- 2H-WSe2 (P63/mmc), +1.5% uniaxial strain along [11-20]: GFN1-xTB (tight binding) calculated smallest valence-to-conduction band gap at the same k-point 1.869 eV; vs experiment: unstrained WSe2 (P63/mmc): smallest direct gap 1.62 eV (300 K, piezoreflectance)
- ordered Cs0.5Rb2.5AuBr2 (C2/m), -1.5% biaxial strain in the (001) plane, other dimensions held: GW (G₀W₀@r2SCAN) calculated smallest valence-to-conduction band gap at the same k-point 5.478 eV
- AgNCO (Cmcm): LDA (remark: doubtful: it relaxed to a cell whose proportions differ from the given one's by over 8%) calculated smallest valence-to-conduction band gap at the same k-point 2.239 eV
- CaMgK2I6 (Pm), on the lattice of CaMgTl2I6: HISS calculated smallest valence-to-conduction band gap at the same k-point 4.373 eV
- boron trisulfide (B2S3) (Cmc21): LDA calculated smallest valence-to-conduction band gap at the same k-point 1.702 eV
- ordered Mg0.2Zn0.4Hg0.4Te (Imm2): HSE06 calculated smallest valence-to-conduction band gap at the same k-point 1.255 eV
- 1T-hafnium(IV) sulfide (P-3m1): r2SCAN+D3(BJ) calculated smallest valence-to-conduction band gap at the same k-point 2.206 eV
- Cd2BaP2 (I4/mmm): MN15 calculated smallest valence-to-conduction band gap at the same k-point 1.887 eV; vs experiment: Cd2BaP2 (P-3m1): band gap 1.46 eV (powder, photoluminescence)
- BaSbO3 (R-3), -0.75% biaxial strain in the (11-20) plane: GW (G₀W₀@r2SCAN) calculated smallest valence-to-conduction band gap at the same k-point 2.950 eV; vs experiment: unstrained BaSbO3 (breathing-distorted cubic perovskite, Fm-3m): smallest direct gap 2.54 eV (powder, 300 K, diffuse reflectance spectroscopy)
- Ba3BeN2O (P4/mmm): PBEsol calculated smallest valence-to-conduction band gap at the same k-point 0.535 eV
- RbKLiRhH6 (P3m1): PBEsol calculated smallest valence-to-conduction band gap at the same k-point 3.184 eV
- Mg4SSe3 (Pm-3m): LDA calculated smallest valence-to-conduction band gap at the same k-point 1.839 eV
- CdGaSbSe (R3m), -2% biaxial strain in the (0001) plane: r2SCAN0 calculated smallest valence-to-conduction band gap at the same k-point 1.693 eV
- ordered CaS0.75Se0.25 (P4/mmm), at 1 GPa: PBEsol calculated smallest valence-to-conduction band gap at the same k-point 1.984 eV
- ordered YSc0.5In0.5N2 (Cmmm), at 2 GPa: r²SCAN calculated smallest valence-to-conduction band gap at the same k-point 1.256 eV
- AlB2As3 (P3m1): LDA calculated smallest valence-to-conduction band gap at the same k-point 0.830 eV
- GaAlN2 (Pmmn), -2% biaxial strain in the (100) plane: vdW-DF-C09 calculated smallest valence-to-conduction band gap at the same k-point 2.114 eV
- Rb2LuGaBr6 (R-3): DD-r2SCANH calculated smallest valence-to-conduction band gap at the same k-point 5.456 eV
- AlBP2 (P3m1), at 1.5 GPa: HSE12 calculated smallest valence-to-conduction band gap at the same k-point 2.457 eV
- Al4PAs2Sb (P-42m): r2SCAN0 calculated smallest valence-to-conduction band gap at the same k-point 2.056 eV
- AgIn2SbTe2 (I-4m2): CAM-B3LYP calculated smallest valence-to-conduction band gap at the same k-point 2.682 eV
- ordered Mg0.5Cd0.5Te (R3m), -2% uniaxial strain along [0001]: r2SCAN0 calculated smallest valence-to-conduction band gap at the same k-point 3.057 eV
- germanous oxide (GeO) (P63mc): rVV10 calculated smallest valence-to-conduction band gap at the same k-point 1.977 eV
- Ga2AlBN4 (P-42m): AM05 calculated smallest valence-to-conduction band gap at the same k-point 3.014 eV
- NaNbO3 (P4mm): HSE06 calculated smallest valence-to-conduction band gap at the same k-point 4.080 eV, median of the optical transition energies 7.951 eV; vs experiment: NaNbO3 (Pbcm): smallest direct gap 4.45 eV (295 K, spectroscopic ellipsometry)
- Y2O3 (Pbcn): r²SCAN calculated smallest valence-to-conduction band gap at the same k-point 4.893 eV; vs experiment: Y2O3 (Ia-3): band gap 5.6 eV (approximate)
- ordered HgBr1.5I0.5 (Cm), at 2 GPa: BEEF-vdW calculated smallest valence-to-conduction band gap at the same k-point 1.522 eV
- antifluorite dimagnesium silicide, +2% uniaxial strain along [111], other dimensions held: r2SCAN0 calculated smallest valence-to-conduction band gap at the same k-point 3.293 eV; vs experiment: unstrained Mg2Si (Fm-3m): smallest direct gap 2.17 eV (roughly, at 77 K, by reflectivity)
- SnGe2Te6 (C2/c): GW (G₀W₀@r2SCAN) calculated smallest valence-to-conduction band gap at the same k-point 1.446 eV
- NaLiCdO2 (P3m1): AM05 calculated smallest valence-to-conduction band gap at the same k-point 0.982 eV
- CaAgP (P63/mmc): HSE06 calculated smallest valence-to-conduction band gap at the same k-point 0.863 eV
- CsLiZrF6 (P312): B3PW91 calculated smallest valence-to-conduction band gap at the same k-point 9.395 eV